| crystal | space group | functional | result | lab value |
|---|---|---|---|---|
| tetragonal Rb₂MoCl₄Br₂ | I4/mmm, tetragonal | r2SCAN meta-GGA | density 3.468 g/cm³; mean distance to the nearest neighbour 2.687 Å; lattice constant a 7.138 Å; lattice constant c 10.68 Å; mean distance from the Rb site to its 12 nearest neighbours 3.642 Å | - |
| HfTiBS | P63mc | r2SCAN meta-GGA | density 7.656 g/cm³; mean distance to the nearest neighbour 2.362 Å; lattice constant a 3.387 Å; lattice constant c 11.76 Å; mean distance from the B site to its 6 nearest neighbours 2.309 Å | - |
| rhombohedral SrAl₂SnO₆ | R3, rhombohedral | HSE06 hybrid DFT | density 5.568 g/cm³; mean distance to the nearest neighbour 1.951 Å; lattice constant a 5.215 Å; lattice constant c 13.53 Å; mean distance from Al to its 6 nearest neighbours 1.948 Å | - |
| tetragonal Ca₂MgNAs | P4/mmm, tetragonal | r2SCAN meta-GGA | density 3.353 g/cm³; mean distance to the nearest neighbour 2.428 Å; lattice constant a 4.792 Å; lattice constant c 4.171 Å; mean distance from the As site to its 12 nearest neighbours 3.247 Å | - |
| monoclinic Ge₃SnO₈ | P2/m, monoclinic | r2SCAN meta-GGA | density 6.417 g/cm³; mean distance to the nearest neighbour 1.905 Å; lattice constant a 4.488 Å; lattice constant b 2.966 Å; lattice constant c 9.033 Å; β of the conventional cell 90.35 ° | - |
| orthorhombic Ta₂AuAl | Cmm2, orthorhombic | r2SCAN meta-GGA | density 14.29 g/cm³; mean distance to the nearest neighbour 2.773 Å; lattice constant a 3.850 Å; lattice constant b 4.208 Å; lattice constant c 8.403 Å; mean distance from the Al site to its 12 nearest neighbours 2.834 Å | - |
| orthorhombic ZrIrSi | Pnma, orthorhombic | r2SCAN meta-GGA | density 10.73 g/cm³; mean distance to the nearest neighbour 2.568 Å; lattice constant a 6.570 Å; lattice constant b 3.965 Å; lattice constant c 7.399 Å; mean distance from the Ir site to its 4 nearest neighbours 2.463 Å | a = 6.557, b = 3.942, c = 7.413 Å (orthorhombic Co2Si-type, Pnma setting, powder X-ray diffraction, on the paper's own axes) |
| monoclinic CaPd₃ZnAl | P2/m, monoclinic | r2SCAN meta-GGA | density 7.137 g/cm³; mean distance to the nearest neighbour 2.641 Å; lattice constant a 5.275 Å; lattice constant b 4.258 Å; lattice constant c 5.302 Å; β of the conventional cell 118.0 ° | - |
| monoclinic RbNaZnO₂ | C2/c, monoclinic | HSE06 hybrid DFT | density 4.315 g/cm³; mean distance to the nearest neighbour 2.243 Å; lattice constant a 6.773 Å; lattice constant b 10.03 Å; lattice constant c 5.552 Å; β of the conventional cell 122.8 ° | - |
| Ba2ZnCd | P4/mmm | r2SCAN meta-GGA | density 5.194 g/cm³; mean distance to the nearest neighbour 3.608 Å; lattice constant a 5.892 Å; lattice constant c 4.167 Å; mean distance from the Cd site to its 8 nearest neighbours 3.608 Å | - |
| trigonal Cd₂Sn₂SSe₃ | P3m1, trigonal | HSE06 hybrid DFT | density 4.760 g/cm³; mean distance to the nearest neighbour 2.693 Å; lattice constant a 4.239 Å; lattice constant c 16.39 Å; mean distance from the Sn site to its 4 nearest neighbours 2.928 Å | - |
| trigonal CsRb₂Br₃ | P-3m1, trigonal | HSE06 hybrid DFT | density 3.369 g/cm³; mean distance to the nearest neighbour 3.527 Å; lattice constant a 5.016 Å; lattice constant c 12.30 Å; mean distance from the Br site to its 6 nearest neighbours 3.549 Å | - |